Computed values

- orthorhombic Zr₂TiV₃O₂ [Imm2]: GGA-PBEsol calculated electronic band gap 0.00 eV
- rhombohedral ZnHgTi₂O₆ [R3], +1.2% [0001] uniaxial strain: r²SCAN calculated electronic band gap 2.82 eV
- monoclinic Ba₂V₃O₉ [P2₁]: HSE12 calculated electronic band gap 3.67 eV
- hexagonal TiRuAl₂ [P6̄m2]: DFT-LDA calculated electronic band gap 0.00 eV
- tetragonal CaCu₄Zn₂ [I4/mmm]: HISS calculated electronic band gap 0.00 eV
- tetragonal MnCu₈ [I4/mmm]: HSEsol (remark: not the ground state) calculated electronic band gap 0.00 eV
- rhombohedral Sc₂GeC [R3m]: HSE calculated electronic band gap 0.00 eV
- monoclinic Al₃GaP₂Bi₂ [C2]: HSE calculated electronic band gap 1.45 eV
- Hf2Nb2Zn [I4/mmm]: HSE12+SOC calculated electronic band gap 0.00 eV
- Sc2AuGa3 [P3m1]: HISS calculated electronic band gap 0.00 eV
- monoclinic InAlSSe [Pm]: HSE06+D3(BJ) calculated electronic band gap 1.81 eV
- monoclinic BaSrMo₂O₈ [Pm]: DSH calculated electronic band gap 7.60 eV; vs experimental value: BaSrMo2O8 (alloy, I41/a): band gap 4.71 eV (nanostructure, UV-visible absorption)
- monoclinic Cs₃Rb₃Au₂Br₄ [C2/m]: evGW0@PBEsol calculated electronic band gap 5.61 eV
- tetragonal CaBeSi₂As₄ [I4̄]: B1WC calculated electronic band gap 1.63 eV
- NaAgYInI6 [R3], +1% biaxial strain in the (0001) plane: MN15 calculated electronic band gap 4.68 eV
- orthorhombic SiZr₂TiO₈ [Cmm2]: GGA-PBEsol calculated electronic band gap 2.19 eV